Calculated properties

1. ordered W0.5Mo0.5O3 (P4mm), -0.8% uniaxial strain along [100]: BLYP mean atomic volume 14.8 Å³/atom
2. Mn3CoO4 (manganese cobalt oxide) (R-3m): PBE net spin moment 1.97 Bohr magnetons per atom
3. MnFeB2 (manganese iron boride) (P21/m): MACE-MPA-0 (machine-learned potential) lowest q = 0 optical phonon frequency ν_opt (minus sign if imaginary) 189.6 1/cm
4. ordered In0.5Al0.5P (P3m1), on the lattice of GaAlP2: PBE0@PBE calculated band gap 2.67 eV [measured: In0.5Al0.5P (zincblende random alloy, F-43m): smallest direct gap 2.6 eV (film, low-temperature optical absorption)]
5. InGa2As2Sb (Imm2), +2% biaxial strain in the (001) plane, other dimensions held: HSE06+D3(BJ)-ATM (remark: doubtful: the step to a band edge, which was taken from another method's bands, may not hold here) calculated band gap 0.00 eV
6. Cu2NiSn intermetallic (Pm): r²SCAN calculated band gap 0.00 eV
7. NbWMo2S8 (niobium tungsten molybdenum sulfide) (Pmm2): GFN1-xTB (tight binding) lowest q = 0 optical phonon frequency ν_opt (minus sign if imaginary) 19.62 1/cm
8. ordered Ta0.5Nb0.5N (Cm), -2% biaxial strain in the (010) plane: r²SCAN mean atomic volume 12.8 Å³/atom